{"compound": "B2NP", "space_group": "P-4m2", "system": "+4.5% uniaxial strain along [001]", "method": "GW (G0W0@LDA)", "calculated band gap [eV]": 1.7}
{"compound": "LiBeP", "space_group": "P4/nmm", "method": "DFT (PBEsol)", "stiffness matrix element C33 [GPa]": 117.0, "stiffness matrix element C44 [GPa]": 42.65, "Poisson's ratio (Voigt–Reuss–Hill average)": 0.215, "polycrystalline longitudinal sound velocity [km s⁻¹]": 7.845, "transverse sound velocity vt of the polycrystalline aggregate [km s⁻¹]": 4.726, "θD from elastic constants [K]": 665.9}
{"compound": "rhombohedral KNbO3", "space_group": "#160", "expt.": "KNbO3 (P4mm): volume = 12.98 Å³/atom (diffraction)", "method": "DFT (PBE)", "mean atomic volume [A^3/atom]": 13}
{"compound": "titanium cadmium carbide (Ti3CdC)", "space_group": "#221", "method": "r2SCAN meta-GGA", "remark": "without LO-TO splitting", "highest Γ-point phonon frequency [cm⁻¹]": 655}
{"compound": "B2 RbI", "expt.": "RbI (Fm-3m): volume = 49.21 Å³/atom (diffraction)", "method": "PET-OMAD-S (machine-learned potential)", "mean atomic volume [A^3/atom]": 41}
{"compound": "intermetallic NiAl3", "space_group": "#187", "method": "r2SCAN meta-GGA", "density of states N(E) averaged over approximately EF ± 0.2 eV [states/eV per atom]": 0.395}
{"compound": "zinc-blende ZnSe", "space_group": "F-43m", "system": "-1% uniaxial strain along [001]", "expt.": "unstrained ZnSe (zincblende, F-43m): electron mass = 0.17 m_e (300 K, density-of-states)", "method": "DFT (PBEsol)", "electron effective mass [mₑ]": 0.09}
{"compound": "intermetallic TaMo", "space_group": "#221", "system": "1/1 superlattice", "method": "DFT (PBEsol)", "density of states N(E) averaged over approximately EF ± 0.4 eV [states/eV per atom]": 0.657, "polarization-averaged intraband plasma energy [eV]": 8.186, "directionally averaged resistivity–mean free path product [10⁻¹⁶ Ω m²]": 6.680}
{"compound": "cubic ZnS", "system": "+0.5% uniaxial deformation along [111]", "method": "Stillinger-Weber (force field)", "ΔE vs. the undeformed cell [meV/atom]": 0.098, "σ (uniaxial, tension positive) [GPa]": 0.260}
{"compound": "rock-salt CaS", "space_group": "Fm-3m", "system": "+1% uniaxial strain along [001]", "expt.": "unstrained CaS (oldhamite, Fm-3m): density = 2.56 g/cm³", "method": "DFT (PBEsol)", "volumetric mass density [g/cc]": 2.664, "⟨dNN⟩ [Å]": 2.812, "shortest center-to-vertex distance in the Ca coordination polyhedron [Å]": 2.812, "distance from Ca to its farthest first-shell neighbor [Å]": 2.844, "strain averaged over the two transverse directions [%]": -0.141}
{"compound": "antiperovskite Ni3InN", "method": "TPSS", "density of states N(E) averaged over approximately EF ± 0.2 eV [states/eV per atom]": 0.390}
{"compound": "MAX-phase Ti2AlN", "system": "under biaxial strain of +1% in the (0001) plane", "method": "CHGNet 0.3.0 (machine-learned potential)", "mean atomic volume [A^3/atom]": 13}
{"compound": "rubidium lanthanum oxide (RbLaO2)", "space_group": "#166", "expt.": "volume = 19.82 Å³/atom (diffraction)", "method": "DFT (PBEsol)", "mean atomic volume [A^3/atom]": 19}
{"compound": "ordered Ta0.5Nb0.5C", "space_group": "#115", "method": "PET-OMAD-S (machine-learned potential)", "remark": "without LO-TO splitting", "highest Γ-point phonon frequency [cm⁻¹]": 718}
{"compound": "intermetallic NbMo", "space_group": "#221", "expt.": "Nb0.5Mo0.5 (alloy, bcc, Im-3m): Debye temperature = 380 K (calorimetric)", "method": "DFT (PBEsol)", "transverse sound velocity vt of the polycrystalline aggregate [km s⁻¹]": 3.014, "θD from elastic constants [K]": 397.4}
{"compound": "ordered ZnS0.5Te0.5", "space_group": "#160", "system": "-1.5% uniaxial deformation along [0001]", "method": "Stillinger-Weber (force field)", "mean atomic volume [A^3/atom]": 24}
{"compound": "altaite (PbTe)", "system": "at 3 GPa", "expt.": "PbTe (Fm-3m) at ambient pressure: bulk modulus = 41.1 GPa (303 K)", "method": "DFT (PBEsol)", "bulk modulus B [GPa]": 58}
{"compound": "zirconium titanium carbide (ZrTi2C3)", "space_group": "#164", "method": "DFT (PBEsol)", "density of states N(E) averaged over approximately EF ± 0.2 eV [states/eV per atom]": 0.152}
{"compound": "B3 AlSb", "system": "+3% uniaxial deformation along [001]", "method": "SCAN", "ΔE vs. the undeformed cell [meV/atom]": 5.072, "σ (uniaxial, tension positive) [GPa]": 1.914}
{"compound": "SrAlSiH", "space_group": "#156", "system": "under biaxial strain of -1.5% in the (0001) plane", "method": "DFT (PBEsol)", "stiffness matrix element C33 [GPa]": 64.91, "stiffness matrix element C44 [GPa]": 46.10, "ΔE vs. the undeformed cell [meV/atom]": 4.841, "mean in-plane stress (negative in compression) [GPa]": -2.754, "Poisson's ratio (Voigt–Reuss–Hill average)": 0.203, "polycrystalline longitudinal sound velocity [km s⁻¹]": 6.033}
{"compound": "titanium molybdenum silicide (TiMoSi)", "space_group": "#109", "method": "DFT (PBEsol)", "frequency of the lowest Γ-point optical mode (negative values denote imaginary frequencies) [cm⁻¹]": -126.0}
{"compound": "ordered CdTe0.75Se0.25", "space_group": "#8", "method": "PET-OMAD-S (machine-learned potential)", "mean atomic volume [A^3/atom]": 33}
{"compound": "GaBP2", "space_group": "#115", "system": "under biaxial strain of -1% in the (001) plane", "method": "GW (G0W0@PBE)", "calculated band gap [eV]": 0.9}
{"compound": "MnP-type IrSi", "expt.": "volume = 13.99 Å³/atom (diffraction)", "method": "DFT (PBEsol)", "mean atomic volume [A^3/atom]": 14}
{"compound": "Ti", "space_group": "P6/mmm", "system": "-0.5% biaxial strain in the (0001) plane", "expt.": "unstrained Ti (P63/mmc): volume = 17.66 Å³/atom (diffraction)", "method": "r2SCAN meta-GGA", "mean atomic volume [A^3/atom]": 17}
{"compound": "fluorite-type PtGa2", "system": "at 2 GPa", "method": "DFT (PBEsol)", "density of states N(E) averaged over approximately EF ± 0.2 eV [states/eV per atom]": 0.369, "average Fermi velocity [10⁵ m/s]": 10.84, "polarization-averaged intraband plasma energy [eV]": 8.337, "directionally averaged resistivity–mean free path product [10⁻¹⁶ Ω m²]": 8.027}
{"compound": "B1 SrS", "system": "(001)-plane biaxial strain: +3.6%, cell clamped out of plane", "expt.": "unstrained SrS (NaCl structure, Fm-3m): smallest direct gap = 4.83 eV (2 K, at X)", "method": "PBE0@PBE", "calculated Eg (direct) [eV]": 4.810}
{"compound": "beta-cristobalite SiO2", "space_group": "I-42d", "method": "DFT (PBE)", "direction-averaged hole mass mh (harmonic mean) [mₑ]": 3.271}
{"compound": "Al3PAs2", "space_group": "P3m1", "system": "+2% biaxial strain in the (10-10) plane, other dimensions held", "method": "WC", "direction-averaged hole mass mh (harmonic mean) [mₑ]": 0.265}
{"compound": "L10 PtZn", "system": "at 2.5 GPa", "method": "DFT-LDA", "calculated band gap [eV]": 0.0}
{"compound": "rutile MgF2", "expt.": "band gap = 12.2 eV", "method": "LAK", "calculated band gap [eV]": 8.0}
{"compound": "LaIr3B2", "space_group": "P6/mmm", "method": "r2SCAN meta-GGA", "intrinsic resistivity at 300 K [micro-ohm cm]": 58}